HSE06+D3 run on CdAlCl4 in P-1 finished: volume = 26.7 A^3/atom
GGA-PBE run on H2N–Si(NH)–Si–CH3 surface dimer under +0.5% strain finished: ΔE(strain + steric) = 1.12 eV per dimer, ionization energy = 3.08 eV
r2SCAN meta-GGA run on BaCu3Zn2 in P6/mmm finished: total magnetic moment per atom = 0.00 μ_B/atom
r2SCAN+rVV10 run on (001) Hf2Hg surface in I4/mmm, alt. termination finished: surface energy per unit area = 1.85 J/m²
HSE06+D3 run on Cs2BaMg2(CO3)4 in P-3m1 finished: total magnetic moment per atom = 0.00 μ_B/atom
r2SCAN meta-GGA run on ZrIr5AuAl3 in P4/mmm finished: E_f = -0.88 eV/atom
Quantum ESPRESSO (PBE, equivalent core) run on H3CO–Si–Si–NH2 surface dimer under −2% strain finished: Si(2p) core-electron binding energy shift at the left atom = 0.96 eV, shift in 2p binding energy of the Si atom on the right = 0.72 eV
r2SCAN+rVV10 run on Li2Si2O5 in Ccc2 finished: D_calc = 2.48 g/cc, energy relative to the most stable decomposition products = 1 meV/atom, cohesive energy = 5.87 eV/atom; vs measured: density 2.454 g/cm³ (orthorhombic)
r2SCAN meta-GGA run on In2Te3 in Cc finished: volume = 37.2 A^3/atom; vs measured: In2Te3 (F-43m): volume 35.18 Å³/atom (diffraction)
r2SCAN meta-GGA run on Y2Ru2Al in Cmce finished: D_calc = 6.76 g/cc, energy relative to the most stable decomposition products = 18 meV/atom, cohesive energy = 5.37 eV/atom, electronic density of states at the Fermi level N(EF) = 0.64 per eV per atom
r2SCAN meta-GGA run on (111) HfCu4In surface in F-43m finished: E_ads(Cl) with this run's functional = -1.39 eV, ΔE_ads(OH) with the XC functional of this run = -0.76 eV, atomic chlorine adsorption energy minus OH adsorption energy from the attempt's density functional = -0.63 eV
r2SCAN meta-GGA run on HfNiCuSi2 in P4/nmm finished: volume = 13.7 A^3/atom
HSE06 hybrid DFT run on CaSeO4 in I41/a finished: calculated VBM–CBM gap = 5.78 eV
HSE06 hybrid DFT run on LiAl3Ti2O9 in C2/m finished: calculated VBM–CBM gap = 4.05 eV
r2SCAN+rVV10 run on Zr2TlC MAX phase finished: D_calc = 9.02 g/cc, cohesive energy = 6.29 eV/atom, electronic density of states at the Fermi level N(EF) = 0.28 per eV per atom; vs measured: density 9.17 g/cm³ (M2AX (211 MAX phase), theoretical density from lattice parameters)
r2SCAN meta-GGA run on Y2ThCu4 in P-1 finished: total magnetic moment per atom = 0.00 μ_B/atom